orthorhombic AgMnF₃ (Pnma, no. 62) | r²SCAN+U | density 5.41 g/cm³ | energy above competing phases 19 meV/atom
chalcopyrite InAlAs2 (I-42d) | HSE06 | computed least direct gap 1.58 eV
orthorhombic LuMgScSe₄ (Imma, no. 74) | r²SCAN | density 5.14 g/cm³ | cohesive energy 4.76 eV/atom
orthorhombic Li₃VO₄ (Cmcm, no. 63) | r²SCAN | net magnetic moment 0.00 μB per atom
K2HfS3 (Cmc21) | r²SCAN+rVV10 | density 3.47 g/cm³ | energy above competing phases -104 meV/atom | cohesive energy 4.68 eV/atom
monoclinic RbAuBr₄ (C2/c, no. 15) | PBE | volume 37.7 Å³ per atom [expt.: RbAuBr4 (P21/c): volume 33.87 Å³/atom (diffraction)]
hexagonal LaBeAl (P6̄m2, no. 187) | r²SCAN | net magnetic moment 0.27 μB per atom
orthorhombic Rb₂VO₃ (Cmcm, no. 63) | r²SCAN+U (remark: the magnetic order is undecided) | largest atomic moment 0.75 μB | magnetisation 0.11 T | lead of parallel spins over the best other order 0.0 meV per magnetic atom
monoclinic LiLaO₂ (P2₁/c, no. 14) | HSE06 | computed least direct gap 5.51 eV | density 5.68 g/cm³ | energy above competing phases 25 meV/atom
orthorhombic W₂OsB (Pnma, no. 62) | PBE | density 18.04 g/cm³ | energy above competing phases 88 meV/atom | cohesive energy 7.99 eV/atom | states at Fermi level 0.57 per eV per atom
tetragonal Mn₅Fe₄Co₆Si₅ (I4̄, no. 82) | r²SCAN | computed band gap 0.00 eV
NH4VHCl2 (Cmcm) | r²SCAN+rVV10 | largest atomic moment 1.80 μB | magnetisation 0.00 T | lead of parallel spins over the best other order -266.8 meV per magnetic atom
orthorhombic ordered Cs₀.₅Na₀.₅FeO₂ (Pma2, no. 28) | r²SCAN | net magnetic moment 0.00 μB per atom
tetragonal U₂N₂Se (I4/mmm, no. 139) | r²SCAN | volume 18.1 Å³ per atom
rhombohedral Fe₃Co₃RhAs (R3̄m, no. 166) | r²SCAN | density 8.83 g/cm³ | energy above competing phases 175 meV/atom | cohesive energy 4.69 eV/atom | states at Fermi level 0.46 per eV per atom
hexagonal BiTeCl (P6₃mc, no. 186), gap: HSE06, wavelength: 589, thickness: 500 | r²SCAN+D4 with independent particles and HSE06's gap | electronic permittivity by independent particles 8.74
2H-WTe₂ (P6₃/mmc, no. 194) | r²SCAN+rVV10 | volume 25.7 Å³ per atom
cubic Mg₆PtO₈ (Fm3̄m, no. 225) | r²SCAN | volume 10.1 Å³ per atom
orthorhombic BaFe₂S₃ (Amm2, no. 38) | r²SCAN | computed band gap 1.03 eV [expt.: BaFe2S3 (Cmcm): band gap 0.16 eV (Arrhenius fit of resistivity)]
monoclinic AgAuI₂ (C2/m, no. 12) | HSE06 | computed least direct gap 3.20 eV
tetragonal Ca₂Cu₃O₄Cl₂ (I4/mmm, no. 139) | r²SCAN | density 3.87 g/cm³ | energy above competing phases 42 meV/atom | cohesive energy 4.44 eV/atom
trigonal LiBeNbO₃ (P3m1, no. 156) | r²SCAN | density 4.96 g/cm³ | energy above competing phases 74 meV/atom | cohesive energy 6.05 eV/atom
Ti2Ta7O9 (C2/m) | PBE | volume 12.4 Å³ per atom
CsGdPt6B2 (P6/mmm) | r²SCAN | bulk modulus 49 GPa
Cs2FeO(PO4) (Cc) | r²SCAN+U | largest atomic moment 3.69 μB | magnetisation 0.00 T | lead of parallel spins over the best other order -192 meV per magnetic atom
monoclinic Tb₆OsIr (P2₁/m, no. 11) | PBEsol | density 10.76 g/cm³ | states at Fermi level 1.02 per eV per atom
triclinic AgAl₃S₅ (P1, no. 1) | r²SCAN+rVV10 | density 3.04 g/cm³ | energy above competing phases 28 meV/atom | cohesive energy 4.38 eV/atom
RhTe6Cl3 (R-3c) | r²SCAN+rVV10 | volume 28.0 Å³ per atom
monoclinic Ca₃YSb₃ (C2, no. 5) | HSE06 | computed band gap 0.93 eV
monoclinic Ca₃Ni₃Pt₂O₁₂ (C2/m, no. 12) | r²SCAN | formation energy -1.54 eV per atom
Li5V3O8 (C2) | r²SCAN | formation energy -2.52 eV per atom
rhombohedral KCu₃NiO₆ (R3̄m, no. 166) | r²SCAN | volume 15.9 Å³ per atom